- Sc₂InAlN₄ in Pmmm, orthorhombic, (001) in-plane biaxial strain of -0.75%: PBE cell volume per atom 11.1 Å³/atom
- aluminum nitride in Fm-3m, cubic, P = 10 GPa: PBEsol cell volume per atom 8.0 Å³/atom; vs expt.: AlN (P63mc) at ambient pressure: volume 10.43 Å³/atom (diffraction)
- InGaBiCl in P3m1, trigonal: r2SCAN (remark: doubtful: it includes the strain energy of another functional's geometry) E_form -0.26 eV/atom
- zinc silicon nitride in P3m1, trigonal: rSCAN directional harmonic mean hole mass ⟨1/mh*⟩⁻¹ 0.753 m0
- Rh₅B₄ in P6₃/mmc, hexagonal, P = 5 GPa: r2SCAN calculated energy band gap 0.00 eV
- LaAgO₂ in P6₃/mmc, hexagonal, P = 5 GPa: PBE cell volume per atom 18.7 Å³/atom
- GaSe, sheet: PBE+D3 minimum optical phonon frequency ω_min at the Γ point (imaginary modes negative) 60.95 1/cm
- cadmium sulfide in P6₃mc, hexagonal, with the lattice vectors of CdSe: PBE conduction-band effective mass 0.10 m0; vs expt.: unstrained CdS (P63mc): electron mass 0.21 m_e (average weighted mass)